r²SCAN predicts that SnNbS4 (P-3m1) (remark: the magnetic order is undecided) has a largest atomic moment of 0.43 μB, a magnetisation of 0.06 T, a size of the spin polarisation at Fermi level of 12 % and a lead of parallel spins over the best other order of 0.0 meV per magnetic atom. r2SCAN+rVV10 predicts that Ba3Br5F (Amm2) has a formation energy of -2.82 eV/atom. r2SCAN, averaged at 300 K gives chromium(III) nitride (P6_3/mmc) a mean hole mass of 2.70 mₑ. HSE06 predicts that NaPOS2 (P2_1) has a calculated least direct gap of 5.20 eV. PBE predicts that LiNbPtZn (F-43m) has a magnetic moment of 0.00 μB/atom. PBEsol gives bismuth antimonide (Fm-3m) a density of 8.81 g/cm³ and a states at Fermi level of 0.33 per eV per atom. Experiment gives BiSb (R-3m) a density of 8.392 g/cm³ (284.15 K, specific gravity of Bi-Sb alloy). r²SCAN predicts that ReZn (P-3m1) has a density of 14.49 g/cm³, a cohesive energy of 4.51 eV/atom and a states at Fermi level of 0.389 per eV per atom. HSE06, on the structure from r2SCAN, of the electrons alone, at long wavelengths predicts that gamma-TeO2 (P212121) has a birefringence in HSE06 of 0.106 and a refractive index in HSE06 of 2.081. In experiments on TeO2 (P41212), the refractive index is 2.35. In experiments on TeO2 (tellurite, Pbca), the size of the birefringence is 0.35 (single crystal, at 671 nm). r2SCAN+rVV10 gives KBeBO3 (Cc) a density of 2.22 g/cm³, an energy above competing phases of 88 meV/atom and a cohesive energy of 5.86 eV/atom. r2SCAN, of the electrons alone, at long wavelengths predicts that TaO2I (Imm2) has a birefringence of 0.282 and a refractive index of 2.445. r2SCAN+rVV10 predicts that LiSrBr3 (Cmcm) has a density of 4.23 g/cm³ and a cohesive energy of 3.75 eV/atom. r²SCAN gives double perovskite Ba2LuSbO6 a hole mass in the heaviest direction of 2.73 mₑ, a holes' distance to the next band at their edge of 0.00 eV, an electrons' least distance to the next band, among the states near their edge of 0.94 eV and a holes' least distance to the next band, among the states near their edge of 0.00 eV. r2SCAN+rVV10 gives Na5Ba2O (I-4m2) a formation energy of -0.67 eV/atom. r2SCAN, of the electrons alone, at long wavelengths gives lanthanum oxyselenide (P-3m1) a refractive index of 2.272 and a birefringence of 0.032. r²SCAN gives TmHg2 (P6/mmm) a volume of 23.0 Å³/atom. r²SCAN gives Na3LuF6 (P2_1/m) a density of 4.78 g/cm³, an energy above competing phases of 28 meV/atom and a cohesive energy of 4.81 eV/atom. r²SCAN gives lanthanum hydroxide oxide (P2_13) a formation energy of -2.71 eV/atom. HSE06 gives β-stannous sulfide a calculated least direct gap of 1.05 eV. Experimentally, SnS (orthorhombic layered Pmcn, Pnma) has a smallest direct gap of 1.29 eV (300 K, polarised photoluminescence). time-dependent LDA predicts that TiP-type molybdenum monocarbide has a main peak of electron energy loss by TDDFT of 27.0 eV. optB86b-vdW gives Ca3Cu2S2F4 (I4/mmm) a magnetic moment of 0.00 μB/atom. r2SCAN+D3 predicts that xenon(II) chloride (Ibam) has a highest vibration at Γ, without the longitudinal shift of 495 cm⁻¹, a frequency of the strongest Raman line of 495 cm⁻¹, a scattering efficiency of the strongest Raman line above 50 cm⁻¹ of 3214.6 10⁻⁹ per cm and steradian, a share of the strongest Raman line in the area of all above 50 cm⁻¹, longitudinal ones aside of 57 % and a scattering efficiency of all the Raman lines above 50 cm⁻¹, longitudinal ones aside of 5621.8 10⁻⁹ per cm and steradian. r²SCAN gives BaYS2 (R-3m) a volume of 25.9 Å³/atom. r2SCAN+rVV10 predicts that La2CoBe3 (Pmm2) has a formation energy of 0.19 eV/atom. r²SCAN gives LiLuMg2Si2 (P-3m1) a density of 4.23 g/cm³, an energy above competing phases of 54 meV/atom, a cohesive energy of 3.50 eV/atom and a states at Fermi level of 0.15 per eV per atom. r²SCAN gives Ti2InB2 (P-6m2) a density of 5.95 g/cm³, an energy above competing phases of -25 meV/atom and a states at Fermi level of 0.27 per eV per atom. r2SCAN+rVV10 predicts that Cs2TlAlCl6 (Fm-3m) has a volume of 30.3 Å³/atom. r²SCAN predicts that NaLi2Cu2S3 (R-3m) has a least plasma energy over polarisations of 0.73 eV, a share of sunlight that a flat surface absorbs of 65 % and a ratio of the second-greatest to the greatest of the three principal plasma energies of 1. PBE predicts that TcSi2 (I4/mmm) has a calculated band gap of 0.00 eV. r2SCAN+rVV10 gives ScZrTe4I (Pmm2) a density of 5.39 g/cm³, an energy above competing phases of 57 meV/atom, a cohesive energy of 4.13 eV/atom and a states at Fermi level of 0.11 per eV per atom. r²SCAN predicts that KBaPt6Ge2 (I4mm) has a volume of 19.8 Å³/atom. r2SCAN+rVV10 predicts that KLiSiF6 (P312) has a volume of 13.2 Å³/atom. r²SCAN gives copper gallium ditelluride (Pna2_1) a least direct gap in r2SCAN, from whose bands the model starts of 0.88 eV. When CuGaTe2 (I-42d) is measured, the band gap is 1.24 eV (at about 300 K).